We ran PBE+D3(BJ) on a Hf(Sn) center in berndtite (SnS2) [P-3m1, trigonal] (-2.4% (0001) epitaxial strain, dopant fraction 1/9) and found that its substitution energy is -2.85 eV.

We ran GGA-PBEsol on the (100) surface of WGeSi [I4mm] (4.9 Å film) and found that its density of states within about 0.2 eV of the Fermi level is 0.467 states/eV per atom.

We ran GGA-PBEsol on marcasite-type NiAs2 (remark: doubtful) and found that its density of states within about 0.2 eV of the Fermi level is 0.367 states/eV per atom.

When a 2D sheet of Tl2O [R-3m, rhombohedral] (layer count 1) is calculated with rVV10, the ionization energy is 4.96 eV.

When TiTaC [R3m, rhombohedral] is calculated with GGA-PBEsol, the volume is 13.3 Å³/atom.

When a slab cut parallel to the (001) plane of Y2Al3As2 (ca. 14 Å thick, in the ordered crystal's own setting, outermost As sites occupied by Sb) is calculated with GGA-PBEsol, the mean distance to the nearest neighbour is 2.786 Å, the height between the outermost atoms is 12.72 Å and the distance from a replaced site to the nearest atom of the rest of the film is 2.806 Å.

When the (11-20) surface of CdHgSSe [R3m] (6.4 Å film) is calculated with HSE, the computed band gap is 2.06 eV.

We ran PET-OMat-S (machine-learned potential) on HfZrTaVTe8 [P2/m, monoclinic] (remark: doubtful: it includes the strain energy of another functional's geometry) and found that its formation energy is -0.55 eV/atom.

We ran GGA-PBEsol on hexagonal Li3Sb [P63/mmc] and found that its lattice constant a is 4.654 Å, its lattice constant c is 8.278 Å, its density is 3.050 g/cm³, its mean distance to the nearest neighbour is 2.688 Å and its mean distance from Sb to its 11 nearest neighbours is 2.880 Å. Measurements on Li3Sb (P63/mmc) find a = 4.71, c = 8.33 Å (DO18) and a density of 2.98 g/cm³ (α, X-ray density).

When a N(O) center in KBe2BO3F2 [R32, rhombohedral] (1 out of 12) is calculated with r2SCAN+D3(BJ), the net spin moment of the cell is 1 μB and the largest spin moment on one atom is 0.423 μB.

We ran GGA-PBE on a neutral Va(Fe) center in FeCoSi4 [R-3m, rhombohedral] (24 atoms per supercell, pure elements as reference) and found that its formation energy is 1.46 eV.

When orthorhombic NiGe(100) [Pnma, orthorhombic] (8.0 Å thick film) is calculated with GGA-PBEsol, the density of states within about 0.2 eV of the Fermi level is 0.544 states/eV per atom.

When a (010) film of NaO2 (about 8 Å thick, with N for the outermost O) is calculated with GGA-PBEsol, the density of states within about 0.2 eV of the Fermi level is 1.031 states/eV per atom.

We ran GGA-PBEsol on B2 AuZn [Pm-3m, cubic] and found that its density of states within about 0.4 eV of the Fermi level is 0.235 states/eV per atom.

We ran HSE06@PBE on a neutral Rb-on-Cs antisite in CsRbSnBr6 [F-43m] (36-atom cell) and found that its computed gap between filled and empty levels is 2.294 eV.

We ran PW91 on ordered Ga0.5Al0.5P(11-20) [P3m1, trigonal] (5.8 Å thick film) and found that its electron affinity is 4.45 eV.

When ordered Hf0.5Zr0.5N [P4/mmm, tetragonal] is calculated with r2SCAN+rVV10, the density of states within about 0.4 eV of the Fermi level is 0.300 states/eV per atom.

We ran r²SCAN on Cu2Sb-type MnAlGe(100) [P4/nmm, tetragonal] (5.8 Å thick film) (remark: doubtful) and found that its work function is 4.65 eV.

When a 2D sheet of VSnS4 [P2/m, monoclinic] (layer count 1) is calculated with DFT-LDA, the net magnetic moment is 0.11 μB/atom.

When Ga2AlP3(11-20) [P3m1, trigonal] (7.7 Å thick film) is calculated with MS2 (remark: doubtful: it includes the strain energy of another functional's geometry), the surface energy is 0.93 J/m2.

We ran GGA-PBEsol on Zn8S6SeTe [Cm, monoclinic] and found that its formation energy is -0.71 eV/atom.

We ran B3LYP+D4 on an Ag(Li) center in KLiSe [P4/nmm, tetragonal] (1 out of 16) and found that its computed widest gap near the Fermi level is 3.850 eV and its computed gap between filled and empty levels is 3.850 eV.

When a neutral S(Cl) center in demicheleite-(Cl) (BiSCl) (supercell size: 24 atoms) is calculated with PBE0 (remark: doubtful), the computed widest gap near the Fermi level is 1.823 eV. Experiment gives undoped BiSCl (Pnma) a band gap of 1.89 eV (experimental value quoted from Springer Materials).

When a 2D sheet of PbZnO2 [P4mm, tetragonal] (thickness of 4 layers) is calculated with HSE, the computed smallest direct gap is 1.775 eV.

When an O(N) center in MoN [P6_3/mmc, hexagonal] (6.25% O substitution) is calculated with GGA-PBEsol, the lattice constant a is 2.832 Å, the lattice constant c is 11.34 Å, the mean distance from the doped site to its 6 nearest neighbours is 2.211 Å and the change in volume per atom is 0.350 %.

We ran GGA-PBEsol on Au3AgIn [P3m1, trigonal] and found that its computed band gap is 0.00 eV.

We ran GGA-PBEsol on ScGaO3(11-20) [R3c, rhombohedral] (10.3 Å thick film) and found that its ionization energy is 6.94 eV.

When MnFeSSe [Pmm2, orthorhombic] is calculated with DFT-LDA (remark: doubtful: it includes the strain energy of another functional's geometry), the formation energy is -0.45 eV/atom.

When the (11-20) surface of GaAlN2 [P3m1] (7.9 Å film) is calculated with GGA-PBE, the ionization energy is 5.68 eV.

When ordered Mg0.5Cd0.5Te(11-20) [R3m, rhombohedral] (11.6 Å thick film) is calculated with r2SCAN+rVV10, the electron affinity is 3.67 eV.

When Sn substituting for Mg (16-fold site) in Mg16ScAl12 [I-43m] (1 in 16) is calculated with DFT-LDA, the density of states within about 0.4 eV of the Fermi level is 0.384 states/eV per atom.

When a Si(In) center in Mg5In [P-62m, hexagonal] (1 out of 6) is calculated with GGA-PBEsol, the density of states within about 0.4 eV of the Fermi level is 0.393 states/eV per atom.